{"compound": "TaW3B4", "space_group": "Pmm2", "method": "r²SCAN", "cell parameter a [Å]": 3.098, "unit-cell parameter b [Å]": 3.194, "unit-cell edge length c [Å]": 8.529, "density [g/cc]": 15.26, "mean distance to the closest neighbouring atom [Å]": 2.099}
{"compound": "BaCa4Cd", "space_group": "P4/mmm", "system": "biaxially strained by -1.5% in the (001) plane", "method": "HSE", "volume per atom [A^3/atom]": 41.6}
{"compound": "ZrRu2Sn", "space_group": "Fm-3m", "system": "-0.5% biaxial strain in the (001) plane", "method": "HISS", "remark": "doubtful", "calculated lowest direct band-gap energy E_dir [eV]": 0.867}
{"compound": "alpha-iron disilicide", "system": "uniaxial [001] strain of -2%", "method": "vdW-DF3-opt1", "volume per atom [A^3/atom]": 12.2, "expt.": "unstrained FeSi2 (P4/mmm): volume 12.88 Å³/atom (diffraction)"}